First-principles data

Task: estimate the LDA result for Zn2SiGeN4 [Pc].
Answer: average volume per atom 10.5 Å³ per atom

Measurements on BaSnS2 (P21/c) find a volume of 28.57 Å³/atom (diffraction).
Q: What does PBE give for BaSnS2 [P21/c]?
A: The average volume per atom is 30.3 Å³ per atom.

Experimentally, TiH2 (Fm-3m) has a volume of 7.25 Å³/atom (diffraction).
Q: What does PET-OMAD-S (machine-learned potential) give for cubic titanium(II) hydride?
A: The average volume per atom is 7.0 Å³ per atom.

Task: estimate the PBE+D3(BJ) result for O6 Se1 Te1 [#5].
Answer: average volume per atom 13.1 Å³ per atom

Task: estimate the PBEsol result for C1 Cr2 N1 Nb2 [#99].
Answer: average volume per atom 11.1 Å³ per atom

Q: What does MACE-MPA-0 (machine-learned potential) give for ordered Hf0.5Ti0.5O2 [#12]?
A: The average volume per atom is 13.0 Å³ per atom.

Q: What does TPSS give for Al6SiGe [P-6m2]?
A: The average volume per atom is 16.3 Å³ per atom.

Q: What does PBEsol give for NiAl2 [P-3m1]?
A: The average volume per atom is 13.5 Å³ per atom.

Q: What does PBE give for ordered LaMg0.75Zn0.25 [#229]?
A: The average volume per atom is 30.0 Å³ per atom.

Q: What does rigid-ion Morse (force field) give for ordered Sn0.5Ge0.5O2 [#65]?
A: The average volume per atom is 10.6 Å³ per atom.

As measured, TiTe2 (P-3m1) has a volume of 26.76 Å³/atom (diffraction).
Q: What does PBEsol+D3(BJ)-ATM give for 1T-titanium(IV) telluride [#164]?
A: The average volume per atom is 23.7 Å³ per atom.

Task: estimate the PBEsol result for MgCdO2 [P-4m2].
Answer: average volume per atom 13.9 Å³ per atom

Task: estimate the PBEsol result for L12 Fe3Ni [Pm-3m].
Answer: average volume per atom 10.5 Å³ per atom

In the lab, ZrO2 (P42/nmc) shows a volume of 11.13 Å³/atom (diffraction).
Task: estimate the r²SCAN result for ZrO2 (zirconium(IV) oxide) [#137].
Answer: average volume per atom 11.3 Å³ per atom

In experiments on TiO2 (P42/mnm), the volume is 10.40 Å³/atom (diffraction).
Task: estimate the PET-MAD-S 1.6 (machine-learned potential) result for TiO2 (titanium(IV) oxide) [#154].
Answer: average volume per atom 19.7 Å³ per atom

Q: What does MS2 give for Hf1 O8 Ti2 Zr1 [#89]?
A: The average volume per atom is 10.4 Å³ per atom.

Task: estimate the PET-OMat-S+D3(BJ) (machine-learned potential) result for AgAlCl4 (silver tetrachloroaluminate) [#12].
Answer: average volume per atom 22.4 Å³ per atom

Q: What does rigid-ion Morse (force field) give for ordered Mg0.5Zn0.5O [#156]?
A: The average volume per atom is 11.8 Å³ per atom.

Q: What does PET-OMat-S (machine-learned potential) give for Mg1 N4 Si2 Zn1 [#7]?
A: The average volume per atom is 10.7 Å³ per atom.

Task: estimate the PBEsol result for Cu1 K5 Sb2 [#166].
Answer: average volume per atom 34.9 Å³ per atom

As measured, TaSi2 (P6222) has a volume of 14.47 Å³/atom (diffraction).
Q: What does LDA give for C40 tantalum disilicide [#180]?
A: The average volume per atom is 14.1 Å³ per atom.

Q: What does MACE-MPA-0+D3(BJ) (machine-learned potential) give for Ba2TiSnO6 [Fm-3m]?
A: The average volume per atom is 13.5 Å³ per atom.

Q: What does MACE-MPA-0 (machine-learned potential) give for Pb2 Se1 Sn1 Te2 [#164]?
A: The average volume per atom is 32.8 Å³ per atom.

Task: estimate the PBE result for ScGaO3 [R32].
Answer: average volume per atom 11.1 Å³ per atom